First-principles data

| Formula | Symmetry | Case | lab value | Functional | Remark | Result |
|---|---|---|---|---|---|---|
| rubidium silver bismuth chloride | P4/mmm, tetragonal | pressurized to 4 GPa | - | PBE | - | lattice constant a 5.247 Å; lattice constant c 10.55 Å; density 4.003 g/cm³; mean distance to the nearest neighbour 2.763 Å; shortest distance from Cl to its first shell of neighbours 2.622 Å; longest distance from Cl to its first shell of neighbours 2.623 Å |
| WTaS4 | P-6m2, hexagonal | +3% biaxial strain in (0001), no Poisson relaxation | - | PBE+D3(BJ) | - | mean distance to the nearest neighbour 2.460 Å; shortest distance from Ta to its first shell of neighbours 2.473 Å; longest distance from Ta to its first shell of neighbours 2.473 Å |
| hexagonal InNi2 | P63/mmc, hexagonal | - | volume = 13.56 Å³/atom (diffraction) | MACE-MPA-0 (machine-learned potential) | - | volume 14.1 Å³ per atom |
| MoRe3O12 | Cmmm, orthorhombic | - | - | LDA | - | density 6.642 g/cm³; mean distance to the nearest neighbour 1.868 Å; lattice constant a 7.509 Å; lattice constant b 15.03 Å; lattice constant c 3.751 Å; mean distance from the Re site to its 6 nearest neighbours 1.873 Å |
| GdLuO3 | P3m1 | - | - | MACE-MPA-0 (machine-learned potential) | - | volume 13.5 Å³ per atom |
| Al2GaScN4 | Cm, monoclinic | ε_[010] = -3%, uniaxial | - | PBEsol | - | hole mass (harmonic mean over directions) 1.159 m_e; energy relative to the unstrained cell 8.751 meV/atom; uniaxial stress, positive in tension -8.091 GPa |
| Na4Au2SbAs | Amm2 | -1.5% biaxial strain in the (100) plane | - | PBE | - | computed smallest direct gap 0.303 eV |
| ZrSi2O6 | C222 | on the lattice of GeSi2O6 | - | PW91 | - | hole mass (harmonic mean over directions) 2.622 m_e |
| ordered Ge0.5Si0.5O2 | P321, trigonal | -2.4% biaxial strain in (0001), no Poisson relaxation | - | PBE | - | hole mass (harmonic mean over directions) 2.180 m_e; energy relative to the unstrained cell 5.669 meV/atom; mean in-plane stress, positive in tension -2.090 GPa |
| NbHf2N3 | P-3m1, trigonal | +4.5% strain along [0001], no Poisson relaxation | - | PBEsol | - | mean distance to the nearest neighbour 2.244 Å; shortest distance from Nb to its first shell of neighbours 2.271 Å; longest distance from Nb to its first shell of neighbours 2.271 Å |
| Hf2BaSrO6 | P4/mmm, tetragonal | +1.6% biaxial strain in (110), no Poisson relaxation | - | PBE0@PBE | - | computed band gap 5.95 eV |
| HfSiC2 | P3m1, trigonal | lattice fixed to that of TiSiC2 | - | PBEsol | - | mean distance to the nearest neighbour 1.901 Å; mean distance from the Hf site to its 4 nearest neighbours 2.051 Å |
| ordered Hf0.75Zr0.25O2 | P-42m, tetragonal | -1% equibiaxial strain in (001) | - | PBEsol | - | lattice constant a 4.986 Å; lattice constant c 5.166 Å; density 9.761 g/cm³; mean distance to the nearest neighbour 2.048 Å; shortest distance from Hf to its first shell of neighbours 2.040 Å; longest distance from Hf to its first shell of neighbours 2.050 Å |
| Au2Ba | P6/mmm, hexagonal | - | a = 4.804, c = 4.119 Å (diffraction) | r2SCAN | - | density 10.41 g/cm³; mean distance to the nearest neighbour 3.033 Å; lattice constant a 4.860 Å; lattice constant c 4.141 Å; mean distance from the Au site to its 3 nearest neighbours 2.806 Å |
| beta-Cu2P2O7 | C2/m | at 6 GPa | - | PBEsol | - | computed band gap 0.00 eV |
| LiAsSe2 | R-3m, rhombohedral | - | - | PBEsol | - | formation energy -0.55 eV per atom |
| α-alane | - | pressurized to 4.5 GPa | - | PET-MAD-S 1.6+D3(BJ) (machine-learned potential) | - | lowest optical phonon at the zone centre (negative if imaginary) 288.3 cm⁻¹ |
| ordered PbSe0.5Te0.5 | R-3m, rhombohedral | - | - | r2SCAN | - | lowest optical phonon at the zone centre (negative if imaginary) 23.50 cm⁻¹ |
| Ni2CuAl3 | P4mm | +2.4% uniaxial strain along [001] | - | PBEsol | doubtful | longest distance from Ni to its first shell of neighbours 3.016 Å |
| Si5C7 | Cm | -0.5% biaxial strain in the (010) plane | - | GFN1-xTB (tight binding) | - | density of states within about 0.4 eV of the Fermi level 0.117 states/eV per atom |
| Fe3RuW2 | Ama2, orthorhombic | +0.5% equibiaxial strain in (010) | - | PBEsol | - | longest distance from W to its first shell of neighbours 2.934 Å; strain normal to the (010) plane -0.367 % |
| CaC2-II | C2/c | - | CaC2 (P-1): volume = 16.32 Å³/atom (diffraction) | PBE | - | volume 16.3 Å³ per atom |
| SnCoCuAg | F-43m, cubic | - | - | PET-OMat-S (machine-learned potential) | - | volume 15.5 Å³ per atom |
| diamond cubic Si | Fd-3m | - | smallest direct gap = 3.4 eV (300 K) | HSE03 | - | computed smallest direct gap 3.153 eV |